First-principles data

[DFT (LDA)] AlIn2B3N6 (space group P31m): volume = 9.3 Å³/atom
[PBE+D3(BJ)] TaMoS4 (space group Pmmn): volume = 18.0 Å³/atom
[PET-OMat-S (machine-learned potential)] Sc2AlN3 (space group Immm): volume = 10.6 Å³/atom
[EAM (force field)] PdMg3 (space group Pm-3m): volume = 20.3 Å³/atom; vs experimental value: PdMg3 (P63cm): volume 19.39 Å³/atom (293 K, diffraction)
[DFT-PBE] Mn2CuAuIn8 (space group P422) (remark: not the ground state): volume = 21.3 Å³/atom
[DFT-PBEsol] HfZrSi2S2 (space group Imma): volume = 16.4 Å³/atom
[DFT (LDA)] ordered PdTe0.25Se1.75 (space group R3): volume = 19.4 Å³/atom
[MACE-MPA-0 (machine-learned potential)] PdNiGeSi (space group Pmn2_1): volume = 14.3 Å³/atom
[optB88-vdW] HfTa2WO8 (space group P-1): volume = 12.0 Å³/atom
[SCAN] Mg2SnPBr3 (space group P4/mmm): volume = 25.5 Å³/atom
[DFT-PBE] alpha-Sn (space group Fd-3m): volume = 37.2 Å³/atom; vs experimental value: volume 34.19 Å³/atom (diffraction)
[DFT-PBEsol] Ag3O4 (space group P2_1/c): volume = 12.9 Å³/atom; vs experimental value: volume 12.84 Å³/atom (diffraction)
[AM05] SbAs (space group R3m): volume = 26.0 Å³/atom; vs experimental value: SbAs (R-3m): volume 25.35 Å³/atom (diffraction)
[PET-OMat-S (machine-learned potential)] LaGeSn (space group I-4m2): volume = 27.8 Å³/atom
[DFT-PBEsol] Fe3Ni (space group Fm-3m): volume = 11.1 Å³/atom
[DFT-PBEsol] ZrTaSi4 (space group F222): volume = 15.2 Å³/atom
[DFT-PBEsol] Li2Ga2TaVS8 (space group C2/m): volume = 18.7 Å³/atom
[MACE-MPA-0 (machine-learned potential)] hexagonal close-packed Pd: volume = 15.6 Å³/atom; vs experimental value: Pd (Fm-3m): volume 14.75 Å³/atom (diffraction)
[SevenNet-0 (machine-learned potential)] YNi2Si2 (space group I4/mmm): volume = 15.0 Å³/atom; vs experimental value: volume 14.97 Å³/atom (diffraction)
[GFN1-xTB (tight binding)] zinc-blende Si0.5Ge0.5: volume = 23.1 Å³/atom
[DFT-PBEsol] BaSr4Ta2Nb2O15 (space group P3m1): volume = 13.4 Å³/atom
[SevenNet-l3i5 (machine-learned potential)] Zn2SnSiO6 (space group R3): volume = 10.2 Å³/atom
[DFT-r2SCAN] MgCdSeS (space group Cm): volume = 25.7 Å³/atom
[RPBE] Ba2LaPO6 (space group Fm-3m): volume = 14.6 Å³/atom